r²SCAN run on L12 Ni3Sn [Pm-3m], -0.8% uniaxial strain along [001] finished: electronic DOS in a window of about ±0.2 eV centered on the Fermi energy = 0.661 states/eV per atom, average band velocity magnitude at EF = 1.511 10⁵ m/s, strain energy = 0.418 meV/atom, uniaxial stress (tension positive) = -1.376 GPa
LDA run on Ba2CaSe3 [P-3m1] finished: harmonic average of the effective mass of holes over crystal directions = 0.405 m0, VRH shear modulus G = 26.98 GPa, polycrystalline Young's modulus (Hill) = 68.26 GPa, C11 = 79.79 GPa, C12 = 27.17 GPa
rVV10 run on AsPO2F6 [#2] finished: bulk elastic modulus = 15 GPa
SCAN+rVV10 run on LiO3 [Imm2] finished: electronic DOS in a window of about ±0.4 eV centered on the Fermi energy = 0.189 states/eV per atom
optB86b-vdW run on Zr2TiMo3N6 [P312] finished: electronic DOS in a window of about ±0.4 eV centered on the Fermi energy = 0.344 states/eV per atom
HSE03 run on ScInAl2N4 [C2/m], at 6 GPa finished: calculated lowest direct bandgap = 3.047 eV
GGA-PBEsol run on Mo3WIr2Ni2 [Fmm2] finished: volume per atom = 14 Å³/atom
HSE run on TaAu [#67], 10 GPa finished: volume per atom = 17 Å³/atom
rigid-ion Morse (force field) run on K2NiF4-type Ca2SiO4, (100) plane strained biaxially by -1% finished: volume per atom = 11 Å³/atom; vs expt.: unstrained Ca2SiO4 (P21/c): volume 12.32 Å³/atom (diffraction)
SevenNet-l3i5 (machine-learned potential) run on Ta5Bi [#65] (remark: doubtful: it relaxed to a cell whose proportions differ from the given one's by over 8%) finished: VRH shear modulus G = 22.35 GPa, polycrystalline Young's modulus (Hill) = 64.21 GPa, maximum zone-centre vibrational frequency of the computational cell = 162.5 cm⁻¹, isotropic Poisson ratio (VRH) = 0.437, aggregate compressional wave velocity VP = 3.525 km/s, shear sound speed (polycrystalline) = 1.180 km/s
PET-OMat-S+D3(BJ) (machine-learned potential) run on AgBS2 [#15], (001) plane strained biaxially by -3% finished: volume per atom = 18 Å³/atom
r2SCAN+rVV10 run on TaNiCo4 [F-43m] finished: magnetic moment per atom = 1.0 μB/atom